First-principles data

Task: estimate the SG4 result for trigonal Ga4P2AsSb (space group P3m1) (+2% [1-100] uniaxial strain).
Answer: lowest optical phonon at the zone centre (negative if imaginary) 38.92 cm⁻¹

Q: What does r2SCAN give for orthorhombic TaNbAsP (space group Pmm2) (under biaxial strain of -3% in the (001) plane, other dimensions fixed)?
A: The lowest optical phonon at the zone centre (negative if imaginary) is 71.89 cm⁻¹.

Q: What does MACE-MPA-0 (machine-learned potential) give for BaMn2Sb2 (space group I4/mmm) (+3% uniaxial strain along [100], other dimensions held) (remark: not the ground state)?
A: The lowest optical phonon at the zone centre (negative if imaginary) is 46.25 cm⁻¹.

Task: estimate the PBEsol result for tetragonal Bi2O2Se (space group I4/mmm).
Answer: lowest optical phonon at the zone centre (negative if imaginary) 54.78 cm⁻¹, mean lattice thermal conductivity at 300 K 2.802 W/(m K), lattice thermal conductivity along the c axis at 300 K 1.511 W/(m K) and mean lattice thermal conductivity at 300 K with a single isotope of each element 2.822 W/(m K)
As measured, Bi2O2Se (I4/mmm) has a thermal conductivity of 1 W/(m K) (polycrystal, 295 K, measured total) and a thermal conductivity of 0.92 W/(m K) (single crystal, along c, 300 K, frequency-domain thermoreflectance).

Q: What does SevenNet-l3i5 (machine-learned potential) give for tetragonal Ni8Sn (space group I4/mmm) ((001) plane strained biaxially by -3%)?
A: The lowest optical phonon at the zone centre (negative if imaginary) is 104.7 cm⁻¹.

Task: estimate the EAM (force field) result for tetragonal TiPd4 (space group I4/m).
Answer: lowest optical phonon at the zone centre (negative if imaginary) 116.6 cm⁻¹

Task: estimate the r²SCAN+rVV10 result for Pb2Bi2STe4 (space group R3m).
Answer: lowest optical phonon at the zone centre (negative if imaginary) 19.59 cm⁻¹

Q: What does r²SCAN+D3(BJ) give for tetragonal KLi2F3 (space group I4/mmm)?
A: The lowest optical phonon at the zone centre (negative if imaginary) is 112.6 cm⁻¹, the mean electronic relative permittivity is 1.998, the long-wavelength refractive index (mean over directions) is 1.414 and the birefringence (extraordinary less ordinary index) is 0.001.

Q: What does PBEsol give for orthorhombic RuRh5 (space group Cmmm)?
A: The lowest optical phonon at the zone centre (negative if imaginary) is 160.4 cm⁻¹.

Q: What does PBEsol give for M'-YTaO4 (+1.5% [010]/[100] shear strain)?
A: The lowest optical phonon at the zone centre (negative if imaginary) is 118.5 cm⁻¹.

Task: estimate the HSE06 result for GeSiC (space group P-3m1).
Answer: lowest optical phonon at the zone centre (negative if imaginary) 105.2 cm⁻¹

Task: estimate the PBEsol result for AgPb2Br5 (space group C2/c).
Answer: lowest optical phonon at the zone centre (negative if imaginary) 22.84 cm⁻¹, mean electronic relative permittivity 6.574 and long-wavelength refractive index (mean over directions) 2.564

Q: What does r2SCAN give for tetragonal SrMgTiPt2 (space group I-4m2)?
A: The lowest optical phonon at the zone centre (negative if imaginary) is 98.47 cm⁻¹.

Task: estimate the HSE06 result for tetragonal Ba2Mg2As2O (space group I4/mmm).
Answer: lowest optical phonon at the zone centre (negative if imaginary) 70.40 cm⁻¹

Task: estimate the r2SCAN result for TlAsF6 (space group R-3).
Answer: lowest optical phonon at the zone centre (negative if imaginary) 46.42 cm⁻¹, mean electronic relative permittivity 2.368, long-wavelength refractive index (mean over directions) 1.539 and birefringence (extraordinary less ordinary index) 0.022

Task: estimate the r2SCAN result for ZnSiO3 (space group C2/m).
Answer: lowest optical phonon at the zone centre (negative if imaginary) 110.1 cm⁻¹, mean lattice thermal conductivity at 300 K 10.21 W/(m K) and mean lattice thermal conductivity at 300 K with a single isotope of each element 10.36 W/(m K)

Task: estimate the r2SCAN result for rhombohedral Cd3Sn2S3Se2 (space group R3m) (external pressure of 2 GPa).
Answer: lowest optical phonon at the zone centre (negative if imaginary) 44.21 cm⁻¹

Task: estimate the PET-OMat-S (machine-learned potential) result for HfMn2Pt9 (space group P-3m1).
Answer: lowest optical phonon at the zone centre (negative if imaginary) 70.18 cm⁻¹

Task: estimate the r2SCAN result for B-Nb2O5 (space group C2/c).
Answer: lowest optical phonon at the zone centre (negative if imaginary) 103.6 cm⁻¹

Q: What does PBEsol give for Si3C (space group P-3m1) (+3% uniaxial strain along [11-20])?
A: The lowest optical phonon at the zone centre (negative if imaginary) is 86.82 cm⁻¹.

Q: What does PBEsol give for Fe2P-type Pd2Ge ((0001) plane strained biaxially by -2%)?
A: The lowest optical phonon at the zone centre (negative if imaginary) is 62.60 cm⁻¹.

Q: What does r2SCAN give for monoclinic TlHfS2Cl (space group P21/m) (under uniaxial strain of +3% in the [010] direction, other dimensions fixed)?
A: The lowest optical phonon at the zone centre (negative if imaginary) is 24.60 cm⁻¹, the mean electronic relative permittivity is 5.702 and the long-wavelength refractive index (mean over directions) is 2.388.

Q: What does PBEsol give for rhombohedral KMgZnBO3Br2 (space group R3)?
A: The lowest optical phonon at the zone centre (negative if imaginary) is 35.41 cm⁻¹.

Task: estimate the HSE06 result for rhombohedral SrAg2PbCl6 (space group R-3) (-1.5% [1-100] uniaxial strain).
Answer: lowest optical phonon at the zone centre (negative if imaginary) 18.76 cm⁻¹